Simulation summary

BaLaZr3Ru2SnS (No. 129); DFT (r2SCAN); average volume per atom 25.0 Å³ per atom
Be3AlN3 (No. 194), neutral vacant N site (Va_N), N-rich; DFT (r2SCAN); ΔE_f 6.41 eV
K2Dy4Cu4S9 (No. 12); DFT (r2SCAN); heat of formation -1.66 eV/atom
SrMnHf2S6 (No. 12); DFT (r2SCAN); average volume per atom 24.9 Å³ per atom
Cu2Mo4O13 (No. 2), (010) surface plane, on: cation; DFT (r2SCAN); E_ads(CO) on a metal or metalloid ion -0.82 eV; E_ads(H2O) on a metal or metalloid ion -0.76 eV; ΔΔE_ads(CO − H2O) at a metal/metalloid ion site -0.07 eV
9R-barium ruthenate; DFT-PBEsol; bulk modulus B 123 GPa
Ba5Bi2Te2 (P21/c); r²SCAN+rVV10; bulk modulus B 24 GPa
chalcopyrite ZnGeP2 (I-42d); DFT (r2SCAN); average volume per atom 19.9 Å³ per atom; vs measured: volume = 20.05 Å³/atom (diffraction)
orthorhombic calcium metatantalate; hybrid DFT (HSE06); calculated minimum direct energy gap 5.15 eV
Ti2RuIr2Ge2 (No. 122), (110) surface plane; DFT (r2SCAN); WF 4.34 eV
SrLaAlTiO6 (No. 216); DFT (r2SCAN); shear modulus of elasticity 127 GPa; modulus of elasticity 313 GPa
PdHfF8 (No. 15); r²SCAN+rVV10; density 5.80 g/cm3; formation energy ΔE_cp relative to the most competing phases 92 meV atom⁻¹; atomization energy per atom 4.48 eV/atom